r2SCAN+rVV10 predicts that Cd2O4SnZn (space group #74) has an average volume per atom of 13 Å³ per atom. r2SCAN+rVV10 gives Al5Co (space group #123) an average volume per atom of 14 Å³ per atom. r2SCAN+rVV10 gives CN4Si2 (space group #41) an average volume per atom of 13 Å³ per atom. PBEsol+D3(BJ) gives AlN (space group #136) an average volume per atom of 11 Å³ per atom. Experiment gives AlN (P63mc) a volume of 10.43 Å³/atom (diffraction). r²SCAN predicts that InLuN2 (space group #141) has an average volume per atom of 13 Å³ per atom. HSE06 predicts that MoNi3 (space group #194) has an average volume per atom of 11 Å³ per atom. As measured, MoNi3 (Pmmn) has a volume of 11.90 Å³/atom (diffraction). rVV10+U predicts that InO2Ti4Zn (space group #187) has an average volume per atom of 14 Å³ per atom. HSE06 gives Al2CaPtZn (space group #107) an average volume per atom of 19 Å³ per atom.